DFT (PBEsol) gives rhombohedral SrAg4PSb (#160) a volume of 20.8 Å³ per atom.
PET-MAD-S 1.6 (machine-learned potential) predicts that trigonal HfTi2MoN4 (hafnium titanium molybdenum nitride) (#156) (external pressure of 6 GPa) has a volume of 9.8 Å³ per atom.
DFT (PBE) gives hexagonal ZnS a volume of 20.2 Å³ per atom. In the lab, it shows a volume of 19.81 Å³/atom (diffraction).
PET-OMAD-S (machine-learned potential) predicts that trigonal CdZnSeTe (#156) (+1.6% uniaxial strain parallel to [11-20]) has a volume of 28.3 Å³ per atom.
EAM (force field) predicts that AuAg3 (R-3m) has a volume of 16.9 Å³ per atom.
PET-OMat-S (machine-learned potential) gives trigonal Hf2Zr4CB5 (#156) (-3% uniaxial strain parallel to [0001]) a volume of 14.1 Å³ per atom.
MACE-MPA-0 (machine-learned potential) gives monoclinic Li2HfO3 (lithium hafnium oxide) (#12) a volume of 10.3 Å³ per atom.
r2SCAN+rVV10 predicts that cubic perovskite PbMoO3 (external pressure of 6 GPa) has a volume of 12.3 Å³ per atom.
DFT (PBE) gives rhombohedral Bi a volume of 36.8 Å³ per atom. When it is measured, the volume is 35.39 Å³/atom (diffraction).
PET-OMat-S (machine-learned potential) predicts that trigonal W2C (tungsten carbide) (#162) (biaxial ε_∥ = +1.2%, (10-10) plane) has a volume of 12.8 Å³ per atom.
CHGNet 0.3.0 (machine-learned potential) predicts that SrFeOTe (Cmcm) (remark: doubtful: it relaxed to a cell whose proportions differ from the given one's by over 8%) has a volume of 24.8 Å³ per atom.
MACE-MPA-0 (machine-learned potential) gives L12 LuGa3 a volume of 18.6 Å³ per atom. Measurements on it find a volume of 18.11 Å³/atom (diffraction).
SevenNet-0 (machine-learned potential) predicts that Nd2O2S (P-3m1) has a volume of 18.8 Å³ per atom. Measurements on Nd2O2S (P-3m1) find a volume of 18.31 Å³/atom (diffraction).
DFT (PBE) predicts that monoclinic WTiV2O8 (tungsten titanium vanadium oxide) (#10) (external pressure of 4 GPa) has a volume of 10.5 Å³ per atom.
Stillinger-Weber (force field) gives cadmoselite (CdSe) (+1.5% uniaxial strain parallel to [11-20]) a volume of 27.9 Å³ per atom. Experiment gives unstrained CdSe (P63mc) a volume of 28.05 Å³/atom (diffraction).
DFT (PBEsol) predicts that CdMn2ZnTe4 (Cm) has a volume of 30.8 Å³ per atom.
AM05 gives trigonal WMoN2 (tungsten molybdenum nitride) (#156) a volume of 11.6 Å³ per atom.
DFT (r2SCAN) gives cubic CaCuH3 (calcium copper hydride) (#221) a volume of 9.3 Å³ per atom.
DFT (r2SCAN) gives tetragonal PbSnHf2O6 (lead tin hafnium oxide) (#123) a volume of 13.8 Å³ per atom.
DFT (PBE) gives monoclinic InScO3 (indium scandium oxide) (#12) (biaxial ε_∥ = +3%, (010) plane) a volume of 13.6 Å³ per atom.
DFT (PBE) predicts that tetragonal ScInN2 (scandium indium nitride) (#123) (external pressure of 4.5 GPa) has a volume of 12.0 Å³ per atom.
PBE+D3(BJ) predicts that monoclinic Hf3VS8 (hafnium vanadium sulfide) (#10) (-1% uniaxial strain parallel to [010]) has a volume of 20.2 Å³ per atom.
PET-OMAD-S (machine-learned potential) gives reidite (ZrSiO4) (I41/a) (-2% biaxial strain in the (100) plane) a volume of 9.5 Å³ per atom. Experiment gives unstrained ZrSiO4 (I41/a) a volume of 9.81 Å³/atom (diffraction).
DFT-LDA predicts that hexagonal NaMgP (sodium magnesium phosphide) (#186) (biaxial ε_∥ = +2.25%, (0001) plane) has a volume of 24.3 Å³ per atom.